DFT results

| Compound | Space group | Case | Theory | Remark | Result | observed |
|---|---|---|---|---|---|---|
| AgW3 | P2/m, No. 10 | uniaxially strained by -1% along [010] | r²SCAN | - | density of states N(E) averaged over approximately E_F ± 0.2 eV 0.600 states/eV per atom | - |
| FePd | R-3m | no spin | PBEsol | - | cell length a 2.610 angstrom; length of lattice vector c 12.56 angstrom; crystallographic density D_x 10.91 g cm⁻³; mean nearest-neighbour distance 2.579 angstrom | - |
| Al3Sb2P | I-4m2, No. 119 | - | PET-OMat-S (machine-learned potential) | - | formation energy -0.25 eV/atom | - |
| wurtzite boron nitride | - | uniaxially strained by +3% along [11-20] | r2SCAN+D4 | - | lowest zone-center optical phonon frequency (negative if imaginary) 484.2 cm^-1; mean electronic dielectric constant ε_∞ 4.480 | unstrained BN (F-43m): electronic permittivity 4.5 |
| potassium zirconate (K2ZrO3) | Pnma, No. 62 | shear strain of +2.25% between the [001] and [010] directions | LDA | - | calculated minimum direct band gap 3.623 eV | - |
| yttrium(III) oxide (Y2O3) | R-3c, No. 167 | -1.5% isotropic strain within the (0001) plane | GLLB-SC | - | CBM effective mass 0.49 m_e | - |
| NiY2SiS6 | P4/mmm, No. 123 | - | MACE-MPA-0 (machine-learned potential) | - | lowest zone-center optical phonon frequency (negative if imaginary) -158.0 cm^-1 | - |
| TiHfMgO5 | Amm2, No. 38 | - | PBEsol | - | atomic volume 12.3 A^3/atom | - |
| Pd3P | Pnma, No. 62 | uniaxially strained by -1.6% along [010] | PBEsol | - | density of states N(E) averaged over approximately E_F ± 0.4 eV 0.382 states/eV per atom; strain energy 1.638 meV atom⁻¹; axial stress under uniaxial loading (tensile positive) -2.046 GPa | - |
| W2Se3S | - | sheet | PBEsol | doubtful | CBM effective mass 0.45 m_e | - |
| wurtzite indium(III) phosphide | P6_3mc, No. 186 | - | LAK | - | atomic volume 26.7 A^3/atom | InP (F-43m): volume 25.03 Å³/atom (diffraction) |
| Fe2KRb2O4 | Cmcm, No. 63 | - | r²SCAN | - | maximum spin magnetic moment on a single atom 3.590 μ_B | - |
| T2-Al2MgC2 | P-3m1, No. 164 | +1.2% isotropic strain within the (0001) plane | HSE06@PBE | - | calculated E_gap 2.45 eV | - |
| NbMnAs2 | P-3m1, No. 164 | -1% isotropic strain within the (0001) plane | PBEsol | - | magnetic moment per atom 0.51 μB/atom | - |
| YLuO3 | P3m1, No. 156 | uniaxially strained by +1% along [11-20] | PBE | - | atomic volume 13.4 A^3/atom | - |
| MgCu6O7 | C2/m | - | PBEsol | - | calculated E_gap 0.00 eV | - |
| Al2NP | P-6m2, No. 187 | - | rVV10 | - | formation energy -0.06 eV/atom | - |
| WZ gallium(III) arsenide | - | uniaxially strained by +3.6% along [0001] | MS2 | - | strain energy 13.19 meV atom⁻¹; axial stress under uniaxial loading (tensile positive) 5.027 GPa | - |
| α-aluminum | - | - | r²SCAN | doubtful | G_Hill 46.64 GPa; Poisson's ratio (Voigt–Reuss–Hill average) 0.288; isotropic aggregate V_P 7.447 km/s; shear sound speed (polycrystalline) 4.063 km/s; θ_D from the mean sound velocity 537.0 K | shear modulus 26 GPa (typical value), Poisson's ratio 0.34 (pure, soft), longitudinal speed of sound 6.42 km/s (298 K), transverse speed of sound 3.04 km/s (approximate), Debye temperature 375 K |
| GaInNAs | R3m, No. 160 | - | LAK | doubtful: the k-mesh, or the interpolation on it, may be too coarse | density of states N(E) averaged over approximately E_F ± 0.2 eV 0.069 states/eV per atom | - |
| rock-salt magnesia | - | uniaxially strained by -1.6% along [111] | LDA | - | atomic volume 8.9 A^3/atom | unstrained MgO (Fm-3m): volume 9.34 Å³/atom (diffraction) |
| Ta2ZrN3 | P-6m2 | - | PET-OMat-S (machine-learned potential) | without LO-TO splitting | highest-frequency Γ mode without LO–TO splitting 474 cm^-1 | - |
| Mg2CuGeO4 | Cm | - | PBE | - | formation energy -1.67 eV/atom | - |
| ZnMg2O3 | I4/mmm, No. 139 | (001) in-plane biaxial strain of +1.5%, no out-of-plane cell relaxation | rigid-ion Morse (force field) | - | strain energy 5.059 meV atom⁻¹; average of the two in-plane principal stresses (tension taken as positive) 5.496 GPa | - |
| LiInSn2O6 | Pmm2 | -1.5% biaxial strain in the (001) plane | PBEsol | - | maximum distance from O to its first-shell neighbors 2.281 angstrom; out-of-plane strain normal to (001) 1.400 % | - |
| CoNiGeSi | Pmm2 | - | PBEsol | - | maximum distance from Co to its first-shell neighbors 2.974 angstrom | - |
| AlSc2N3 | I4/mmm, No. 139 | - | r²SCAN | doubtful: it includes the strain energy of another functional's geometry | formation energy -1.85 eV/atom | - |
| GaIn3O6 | R3, No. 146 | +1% isotropic strain within the (0001) plane | MACE-MPA-0 (machine-learned potential) | - | strain energy 2.402 meV atom⁻¹; average of the two in-plane principal stresses (tension taken as positive) 3.100 GPa | - |
| Ca2Au2Pb | P4/mbm | +2% uniaxial strain along [110] | PBEsol | - | atomic volume 24.5 A^3/atom | unstrained Ca2Au2Pb (P4/mbm): volume 24.72 Å³/atom (293 K, diffraction) |
| Mo3WS8 | Imm2, No. 44 | - | rev-vdW-DF2 | doubtful | CBM effective mass 0.61 m_e | - |
| spinel Ni2CoS4 | Fd-3m, No. 227 | - | r²SCAN | - | density of states N(E) averaged over approximately E_F ± 0.4 eV 0.479 states/eV per atom | - |
| Nb3V2CN4 | Amm2 | - | r²SCAN | - | cell length a 2.791 angstrom; b lattice parameter 2.901 angstrom; length of lattice vector c 24.93 angstrom; crystallographic density D_x 7.380 g cm⁻³; mean nearest-neighbour distance 2.158 angstrom; shortest Nb–X distance (X in the first shell) 2.179 angstrom | - |